rhodochrosite (MnCO3) was studied in r2SCANh, Reuss's bound, as under hydrostatic pressure, where its bulk elastic modulus equals 109 GPa. Experiment gives it a bulk modulus of 107 GPa.
Within r2SCAN+D4, lacunar spinel GaMo4S8 (space group #216) is found to have a magnetic moment per atom of 0.08 Bohr magnetons per atom.
galenobismutite (PbBi2S4) was studied in r2SCAN+rVV10, where its E_f equals -0.52 eV per atom.
Within RPA, rhombohedral SbI3 (on the r2SCAN+rVV10 structure) is found to have an E_f of -0.33 eV per atom. Measurements on it find a formation enthalpy of -0.259 eV/atom (298 K).
Within AM05, monoclinic CaSi2O5 is found to have a V/N of 10.1 Å³ per atom. Experiment gives it a volume of 10.00 Å³/atom (diffraction).
zinc-blende BeS (space group F-43m) was studied in r2SCAN+D3, where its E_f equals -1.22 eV per atom. Measurements on it find a formation enthalpy of -56 kcal/mol (zincblende, 298.15 K, solution calorimetry).
orthorhombic CsGdZnTe3 (space group #63) was studied in BEEF-vdW, where its V/N equals 39.0 Å³ per atom. As measured, it has a volume of 35.98 Å³/atom (153 K, diffraction).
Bi2Fe4O9 (space group Pbam) was studied in PBE0 (remark: in its own antiferromagnetic order), where its magnetic moment per atom equals 0.00 Bohr magnetons per atom.
NaCl-type CsH was studied in r2SCAN, where its E_f equals -0.26 eV per atom. Measurements on CsH (Fm-3m) find a formation enthalpy of -49.9 kJ/mol (NaCl type, 298 K).
hexagonal NbAu2 (space group #191) was studied in PBE, where its unit-cell edge length a equals 4.689 Å and its c-axis lattice parameter equals 2.764 Å. In experiments on it, a = 4.61, c = 2.72 Å (diffraction).
orthorhombic TlTaS3 (space group #62) was studied in revPBE (remark: it relaxed far from the starting structure), where its computed minimum direct band gap equals 1.04 eV. In experiments on it, the band gap is 0.78 eV (chain structure of edge-sharing double octahedra, powder, optical measurement).
Within PBE0, alpha-Mn3O4 (on the r2SCAN+U structure) is found to have a computed energy gap of 3.53 eV.